formula  space group  case  experiment  functional  remark  result
Zr4MoC5  R-3m  temperature: 1600  -  PET-MAD, by classical dynamics at 300 K  -  linear thermal expansion coefficient at 300 K from molecular dynamics with a universal interatomic potential 7.7 ppm/K
trigonal Hf5N4  P-3m1, trigonal  -  -  r2SCAN meta-GGA  -  elongation of the Wulff shape 1.07; flatness of the crystal's equilibrium form 1; fractional area of the dominant set of symmetry-equivalent faces on the Wulff polyhedron 96.3 %; weighted surface energy of the Wulff shape 1.73 J m⁻²; 5 nm particle formation energy -1.521 eV per atom; sphericity of the equilibrium crystal shape 0.82
triclinic Hg7In32IrSe24  P1, triclinic  -  -  r²SCAN+rVV10  -  formation energy from the elements -0.4 eV per atom
C14 MgCo2  P6_3/mmc, hexagonal  -  -  r2SCAN meta-GGA  -  magnetization M 1.1 μB per atom
monoclinic V5C2  C2/m, monoclinic  (13-1) face  -  r2SCAN meta-GGA  -  work function Φ 3.7 eV
epsilon-Ag2V4O11  -  -  volume = 12.13 Å³/atom (diffraction)  HSE06 hybrid DFT  -  volume 12 Å^3/atom
cubic RhCuGa2  Fm-3m, cubic  -  -  r2SCAN meta-GGA  -  magnetization M 0.0 μB per atom
tetragonal MgIr4B4  P4_2/n, tetragonal  (150) face  -  r2SCAN meta-GGA  -  work function Φ 4.9 eV
rhombohedral CsTlO2  R-3m, rhombohedral  -  -  HSE06 hybrid DFT  -  calculated min. direct gap 2.35 eV
orthorhombic Ni5SnO4(BO3)2  Pnma, orthorhombic  -  -  r²SCAN+U  -  calculated band gap with SOC 3.28 eV
PtCr2O8  P-3  -  -  r²SCAN+rVV10  -  bulk elastic modulus 32 GPa
cubic YTaRu2  Fm-3m, cubic  -  -  r2SCAN meta-GGA  -  mass per unit volume 11.36 g/cm^3; energy relative to competing phases 87 meV/atom; crystal binding energy relative to isolated atoms 6.54 eV per atom; density of states at the Fermi energy 0.14 per eV per atom
monoclinic Sr2LaSbO6  P2_1/c, monoclinic  (001) face  -  band alignment (HSE06, as a correction to r²SCAN)  edges about 1.0 eV deeper on a face of like energy  barrier height for electron injection from GaN (HSE06) 3.15 eV; Ev(GaN) − Ev at the HSE06 level -0.76 eV; HSE06 limiting barrier height from GaN at the most stable surface -0.76 eV
tetragonal TbFeSi  P4/nmm, tetragonal  -  -  r2SCAN meta-GGA  -  shear modulus μ 48 GPa; Young's modulus 123 GPa
CoGa7Mo8O32  Fmm2  -  -  r²SCAN+U  -  bulk elastic modulus 220 GPa
orthorhombic Ca3MgTe4  Cmmm, orthorhombic  -  -  r2SCAN meta-GGA  -  mass per unit volume 4.39 g/cm^3; energy relative to competing phases 39 meV/atom; crystal binding energy relative to isolated atoms 3.80 eV per atom